DFT results

DFT-PBEsol gives KAg₂VO₄ in I4̄2m, no. 121 (remark: without LO-TO splitting) a highest Γ-point phonon frequency of 763 cm^-1.
DFT-PBEsol predicts that MoN₂ in P6̄m2, no. 187 has an atomic volume of 9.3 Å3/atom.
DFT-PBEsol predicts that LaScAg₂F₈ in I4/mmm, no. 139 has a formation enthalpy of -2.92 eV/atom.
PBEsol+DMFT gives Mn₂OsSi in Pmmm, no. 47 ((100)-plane biaxial strain: +1.2%) a calculated bandgap of 0.00 eV.
HISS predicts that ZrAlSe in P4/nmm has an average DOS within approximately ±0.2 eV of the Fermi level of 0.272 states/eV per atom.
DFT-r2SCAN gives Sr₂CaSe₃ in P3̄m1, no. 164 a calculated bandgap of 2.59 eV.
DFT-PBEsol gives In₂Ga₅As₇ in R3m, no. 160 a formation enthalpy of -0.26 eV/atom.
optB88-vdW gives Rh₃Ir in Pm3̄m, no. 221 (-1.5% [001] uniaxial strain) an atomic volume of 14.1 Å3/atom.
BLYP gives YCd5 in F-43m a calculated bandgap of 0.00 eV.
DFT-PBEsol gives Ga4AlP2As3 in R3m (remark: doubtful) an average ε∞ of 11.67 and a polarization-averaged long-wavelength refractive index of 3.416.
DFT-PBEsol predicts that Co₃MoN₄ in Pmn2₁, no. 31 has an average DOS within approximately ±0.4 eV of the Fermi level of 0.617 states/eV per atom.
GW (G0W0@r2SCAN) predicts that MgCN₂ in R3̄m, no. 166 (+1% [0001] uniaxial strain) has a calculated Eg (direct) of 6.790 eV.
DFT-r2SCAN gives Al2PSb in P3m1 (-3% uniaxial strain along [11-20]) an average lateral strain of 0.673 %.
PET-MAD-S 1.6 (machine-learned potential) predicts that K₂Na₃H₅ in C2/m, no. 12 has an atomic volume of 17.1 Å3/atom.
Stillinger-Weber (force field) gives wurtzite ZnS in P6₃mc, no. 186 (-1.5% [11̄00] uniaxial strain) an atomic volume of 19.7 Å3/atom. In the lab, unstrained ZnS (P63mc) shows a volume of 19.81 Å³/atom (diffraction).
N12 predicts that Zn4SeTe3 in Pmm2 (remark: doubtful) has a directionally averaged hole effective mass (harmonic mean) of 0.213 m0.